Simulation summary

W3Mo4 in I4/mmm was studied in HSE06, where its calculated E<sub>gap</sub> equals 0.0 eV. Within PBEsol, hexagonal Co<sub>3</sub>Ta in P6<sub>3</sub>/mmc is found to have an electronic density of states near the Fermi level (within about 0.2 eV) of 0.925 states/eV per atom, a G<sub>H</sub> of 138.3 GPa, an E<sub>VRH</sub> of 355.6 GPa, an elastic stiffness coefficient c<sub>11</sub> of 464.7 GPa, an elastic stiffness coefficient c<sub>12</sub> of 197.2 GPa and an elastic stiffness coefficient c<sub>13</sub> of 161.0 GPa. Within MACE-MPA-0 (machine-learned potential), tetragonal ZrHfGeO<sub>6</sub> in I4mm (remark: without LO-TO splitting) is found to have a highest optical phonon frequency at Γ of 650 cm⁻¹. HRhS2 in Pmn21 (-0.8% biaxial strain in the (010) plane) was studied in LDA, where its strain-induced change in total energy equals 1.311 meV/atom and its mean in-plane stress σ<sub>∥</sub> (positive = tensile) equals -1.614 GPa. cubic Mn<sub>3</sub>Ge in Pm-3m (+3% [001]/[110] shear strain) was studied in r²SCAN, where its electronic density of states near the Fermi level (within about 0.2 eV) equals 0.612 states/eV per atom, its mean Fermi speed equals 2.731 10⁵ m/s, its spin polarization P close to the Fermi level equals -37.77 % and its max. atomic spin moment m<sub>s</sub> equals 3.105 Bohr magnetons. In experiments on Mn3Ge (P63/mmc), the ordered moment is 2.2 μB (for Mn, give or take 0.1, at 10 K, by polarised neutron diffraction, on a single crystal). Within PBEsol, CuAgSbO3 in Pc is found to have a calculated E<sub>gap</sub> of 1.1 eV. Within r²SCAN+D3(BJ)-ATM, orthorhombic ordered TaPdGe<sub>0.5</sub>Si<sub>0.5</sub> in Pmc2<sub>1</sub> (remark: doubtful: it includes the strain energy of another functional's geometry) is found to have a formation energy from the elements of -0.5 eV/atom. Within PBEsol, LiReO4 in I41cd is found to have a G<sub>H</sub> of 10.01 GPa, an E<sub>VRH</sub> of 26.61 GPa, an elastic stiffness coefficient c<sub>11</sub> of 36.38 GPa, an elastic stiffness coefficient c<sub>12</sub> of 14.65 GPa and an elastic stiffness coefficient c<sub>13</sub> of 24.16 GPa. trigonal ReTa<sub>2</sub>S<sub>4</sub>Se<sub>2</sub> in P3m1 was studied in rev-vdW-DF2, where its mean atomic volume equals 20 Å^3/atom. Within HSE06, orthorhombic CuLi<sub>7</sub> in Cmmm (remark: doubtful: it relaxed to a cell whose proportions differ from the given one's by over 8%) is found to have a calculated E<sub>gap</sub> of 0.0 eV. Within SCAN, tetragonal MgAg<sub>2</sub>SiO<sub>4</sub> in I-4 (at 8 gigapascals) (remark: doubtful) is found to have a hole effective mass m<sub>h</sub>* harmonically averaged over directions of 2.413 m₀. Within PBEsol, rhombohedral CuSr<sub>8</sub>N<sub>4</sub> in R-3m is found to have a calculated E<sub>gap</sub> of 0.0 eV.